Computed values

Crystal & Space group & Case & Theory & Remark & Result & experiment \\
\hline
DyFe6Ge6 & Cmcm & - & DFT (PBE) & 4f levels left out & calculated E$_g$ sampled on the k-grid (possibly larger than the full-zone gap, set to 0 when less than 0.1 eV) 0.00 eV & - \\
K2TaSbO6 & Fm-3m & - & DFT (PBEsol) & - & Poisson's ratio from the Hill-averaged bulk and shear moduli 0.224; polycrystalline P-wave velocity 7.417 km s⁻¹; S-wave velocity of the polycrystalline material 4.424 km s⁻¹; Debye temperature (elastic) 627.0 K & - \\
monoclinic Fe$_3$Co$_2$Ni & P2/m & - & DFT (PBE) & - & near-Fermi-level density of states (DOS, window half-width ≈ 0.4 eV) 0.886 states/eV per atom; near-E$_F$ spin polarization -64.95 %; largest local magnetic moment (spin contribution) 2.761 μ_B & - \\
orthorhombic VNbO$_4$ & Cmmm & biaxial ε$_∥$ = +1%, (001) plane & DFT (PBE) & - & near-Fermi-level density of states (DOS, window half-width ≈ 0.2 eV) 0.500 states/eV per atom; near-E$_F$ spin polarization 81.27 %; largest local magnetic moment (spin contribution) 1.266 μ_B; strain energy per atom 2.117 meV per atom; average of the two in-plane principal stresses (tension taken as positive) 3.358 GPa & - \\
monoclinic ZrO$_2$ & - & +2.4% [010]/[001] shear strain & DFT (PBE) & - & calculated E$_{gap}$ 3.64 eV & unstrained ZrO2 (P21/c): band gap 5.5 eV \\
tetragonal WMoO$_6$ & P4/nmm & - & DFT (PBE) & - & atomic volume 14.5 Å³ per atom & - \\
orthorhombic Fe$_3$PtB$_4$ & Imm2 & - & r2SCAN meta-GGA & - & near-Fermi-level density of states (DOS, window half-width ≈ 0.2 eV) 0.413 states/eV per atom; near-E$_F$ spin polarization -21.63 %; largest local magnetic moment (spin contribution) 2.361 μ_B & - \\
orthorhombic TiSi & Cmmm & - & DFT (PBE) & - & atomic volume 14.6 Å³ per atom & - \\
tetragonal BaNiSnTe$_4$ & I$\bar{4}$ & - & DFT (PBEsol) & - & near-Fermi-level density of states (DOS, window half-width ≈ 0.2 eV) 0.419 states/eV per atom & - \\
GeFe2O4 & Fd-3m & - & AM05 & - & near-Fermi-level density of states (DOS, window half-width ≈ 0.4 eV) 0.485 states/eV per atom; near-E$_F$ spin polarization -98.76 %; largest local magnetic moment (spin contribution) 3.599 μ_B & ordered moment 4.05 μB (for Fe, 1.8 K, neutron powder diffraction) \\
tetragonal Ga$_4$AlAs$_5$ & I$\bar{4}$ & biaxial ε$_∥$ = -0.8%, (001) plane & DFT (PBEsol) & - & calculated direct band gap 0.727 eV & Al0.2Ga0.8As (alloy, F-43m): band gap 1.7 eV (film, host layers of quantum well solar cell) \\
trigonal RuZrMo$_4$N$_6$ & P3m1 & +1% uniaxial strain parallel to [1$\bar{1}$00] & PBE+rVV10L & - & near-Fermi-level density of states (DOS, window half-width ≈ 0.4 eV) 0.551 states/eV per atom & - \\
monoclinic SiSeBr$_2$ & C2/m & - & DFT (PBE) & doubtful: it includes the strain energy of another functional's geometry & E$_{form}$ -0.13 eV/atom & - \\
cubic RbGaO$_2$ & Fd$\bar{3}$m & biaxial ε$_∥$ = +1%, (001) plane & DFT (PBEsol) & - & electron effective mass 0.31 mₑ & - \\
WS2 & Pa-3 & - & DFT-LDA & - & near-Fermi-level density of states (DOS, window half-width ≈ 0.4 eV) 1.019 states/eV per atom & - \\
L12 Fe3Pt & Pm-3m & +2% uniaxial strain along [001] & DFT (PBEsol) & - & atomic volume 12.4 Å³ per atom & unstrained Fe3Pt (Pm-3m): volume 12.97 Å³/atom (diffraction) \\